Q: What does LDA+SOC give for TiMo2SiC4 (P3m1)?
A: The computed VBM–CBM gap is 0.00 eV.

In the lab, unstrained W (Im-3m) shows a band gap of 0 eV (a metal, no gap).
Task: estimate the HSE06 result for W (Im-3m) (+0.5% uniaxial strain along [111]).
Answer: computed VBM–CBM gap 0.00 eV

Task: estimate the mBEEF result for MgCdInBi (Pmmm) (uniaxial strain ε = -2.4% along [001]).
Answer: computed VBM–CBM gap 0.00 eV

Q: What does HSE06 give for SrRhF6 (R-3) (remark: doubtful: it relaxed to a cell whose proportions differ from the given one's by over 8%)?
A: The computed VBM–CBM gap is 2.30 eV.

Q: What does HSE06 give for NaLi2TaSSe3 (Cm)?
A: The computed VBM–CBM gap is 3.61 eV.

Task: estimate the AM05 result for InTaO4 (C2/m).
Answer: computed VBM–CBM gap 3.73 eV

In experiments on unstrained VB (Cmcm), the band gap is 0 eV (metallic, no gap).
Task: estimate the HSE06 result for CrB-type vanadium monoboride (uniaxial strain ε = -1.6% along [010]).
Answer: computed VBM–CBM gap 0.00 eV

Q: What does r2SCAN give for CdHg6Se7 (R3m)?
A: The computed VBM–CBM gap is 0.00 eV.

Q: What does LDA give for Hg2SbPO4I2 (Pm)?
A: The computed VBM–CBM gap is 1.03 eV.

Task: estimate the GW (G₀W₀@r²SCAN) result for Li2Ba2ZrS5 (C2/m) ((001) plane strained biaxially by -1%).
Answer: computed VBM–CBM gap 2.34 eV

Task: estimate the HSE06 result for Zn3SSeTe (Imm2).
Answer: computed VBM–CBM gap 2.05 eV

Task: estimate the r²SCAN+D3(BJ) result for AgZn2AlS4 (I-42m).
Answer: computed VBM–CBM gap 2.49 eV

Experimentally, unstrained NiGa2S4 (P-3m1) has a band gap of 1.6 eV (0 K, indirect absorption edge against temperature).
Q: What does r²SCAN+rVV10 give for NiGa2S4 (nickel thiogallate) (C2/m) (under uniaxial strain of -4.5% in the [010] direction, other dimensions fixed)?
A: The computed VBM–CBM gap is 0.87 eV.

Q: What does HSE06 give for Al2GeTe (I-42d) ([100]–[001] shear strain: +0.75%)?
A: The computed VBM–CBM gap is 1.63 eV.

Task: estimate the HISS result for Ir5Al4Ge (P4/mmm) (uniaxial strain ε = -1% along [110]).
Answer: computed VBM–CBM gap 0.00 eV

When unstrained AlAs (zincblende, F-43m) is measured, the band gap is 2.13 eV (300 K).
Task: estimate the LDA result for zinc-blende AlAs (F-43m) (+4.5% shear strain between [001] and [110]).
Answer: computed VBM–CBM gap 1.15 eV

Task: estimate the HSE06 result for β-YPS.
Answer: computed VBM–CBM gap 6.59 eV

Task: estimate the HSE06 result for Pb6Se3TeS2 (C2/m).
Answer: computed VBM–CBM gap 0.62 eV

Q: What does N12-SX give for GaAl6P4As3 (R3m)?
A: The computed VBM–CBM gap is 2.17 eV.

Q: What does HSE06 give for SrScF5 (P-1)?
A: The computed VBM–CBM gap is 7.73 eV.

Q: What does HSE12s give for HfTa2C3 (P-3m1)?
A: The computed VBM–CBM gap is 0.00 eV.

Task: estimate the HSE06 result for 9R-barium ruthenium trioxide (uniaxial strain ε = +1.6% along [0001]).
Answer: computed VBM–CBM gap 0.00 eV

In the lab, ZrO2 (phase not stated) shows a band gap of 5.8 eV (indirect).
Task: estimate the HSE06 result for cotunnite-type zirconium(IV) oxide (Pnma).
Answer: computed VBM–CBM gap 4.46 eV

Task: estimate the LDA result for BiSe2 (bismuth diselenide) (Ibam).
Answer: computed VBM–CBM gap 0.00 eV